Computed values

According to strained cells' stresses (r2SCAN+rVV10), rhombohedral PbGeTe2 in R3m, rhombohedral (temperature: 600, carriers: holes, doping: 19) has a longitudinal modulus C_L as entered in AMSET of 64 GPa.
According to r2SCAN, of the electrons alone, at long wavelengths, ThB2P2O10 in Cc has an index of refraction of 1.578 and an optical birefringence of 0.037.
At the r2SCAN level, LaIrGe3 in I4mm shows a r2SCAN electron-phonon resistivity at 300 K in the lowest-resistivity direction of 20.88 μΩ cm, a maximum-to-minimum directional resistivity ratio from the r²SCAN functional of 1.4, a ρ_ph(77 K) from Ziman's formula with r2SCAN of 4.29 μΩ cm, a temperature coefficient of the phonon-limited resistivity at 300 K in r2SCAN of 0.36 % per K, a Drude transport lifetime τ_tr at T = 300 K of 13.1 fs and a r2SCAN plasma frequency of 3.80 eV.
According to r2SCAN+rVV10, CuI in P-3m1 has a volume of 26.3 A^3/atom. In experiments on CuI (F-43m), the volume is 27.74 Å³/atom (diffraction).
According to HSE06, monoclinic Hf3K4Se14 in C2/c, monoclinic has a theoretical direct band gap of 2.30 eV. Measurements on it find a band gap of 2.02 eV (optical).
According to r2SCAN, rhombohedral RhLiO3 in R3c, rhombohedral has a volumetric mass density of 5.48 g/cm3, a cohesion energy of 4.26 eV atom⁻¹ and an electronic density of states at the Fermi level N(E_F) of 0.293 per eV per atom.
According to r2SCAN+rVV10, monoclinic zinc phosphorus triselenide in C2/m, monoclinic has an effective mass of electrons of 0.21 m_0.
At the r2SCAN+D4 level, orthorhombic tungsten dichloride dioxide in Pmc21, orthorhombic shows a formation enthalpy of -1.80 eV atom⁻¹. In the lab, WO2Cl2 (Immm) shows a formation enthalpy of -780.3 kJ/mol (298.15 K).
According to HSE06, tetragonal PbSr3Se2S2 in I4/mmm, tetragonal has a volume of 28.9 A^3/atom.
According to r2SCAN, trigonal AlGaAcH in P3m1, trigonal has a formation enthalpy of -0.54 eV atom⁻¹.
According to r2SCAN, V6GaSi in Pm-3 has a volumetric mass density of 6.39 g/cm3, a cohesion energy of 4.81 eV atom⁻¹ and an electronic density of states at the Fermi level N(E_F) of 1.01 per eV per atom.
At the r2SCAN+rVV10 level, orthorhombic AgYBaSe3 in Cmcm, orthorhombic shows an effective mass of electrons of 0.68 m_0.
At the vdW-DF3-opt2 level, 6H-lead iodide shows a volume of 41.9 A^3/atom. In experiments on it, the volume is 41.84 Å³/atom (diffraction).
At the r2SCAN+rVV10 level, triclinic CsSi4Se10H3 in P-1, triclinic shows a theoretical direct band gap of 2.72 eV.
According to r2SCAN+rVV10, rhombohedral ZrInKBr6 in R3, rhombohedral has a net spin moment of 0.00 μB/atom.
At the HSE06 level, hexagonal YRbTe2 in P63/mmc, hexagonal shows a net spin moment of 0.00 μB/atom.
At the r2SCAN level, tetragonal KRbO in P4/nmm, tetragonal shows a volume of 22.2 A^3/atom.
At the r2SCAN+rVV10 level, hexagonal NbNaTe2 in P-6m2, hexagonal shows a volume of 25.4 A^3/atom.
At the PBE level, tetragonal OsMgSi in P4/nmm, tetragonal shows a net spin moment of 0.00 μB/atom.
At the HSE06 level, trigonal PdLi2At6 in P-31m, trigonal shows a theoretical direct band gap of 0.96 eV.
According to PBE, hexagonal CuLi2Si in P63/mmc, hexagonal has a volumetric mass density of 2.94 g/cm3, a signed distance to the hull of all other phases (positive above) of 57 meV per atom, a cohesion energy of 3.06 eV atom⁻¹ and an electronic density of states at the Fermi level N(E_F) of 0.50 per eV per atom.
According to derived from perturbation theory for the dielectric response (r2SCAN), triclinic LiBr3·2H2O in P1, triclinic has a Δn (in-plane) of 0.363.
At the r2SCAN+rVV10 level, rhombohedral ZnCs4Ge3Cl12 in R3m, rhombohedral shows a volume of 29.4 A^3/atom.
At the r2SCAN+rVV10 level, cubic Al2HgSe4 in Fd-3m, cubic shows a formation enthalpy of -0.78 eV atom⁻¹.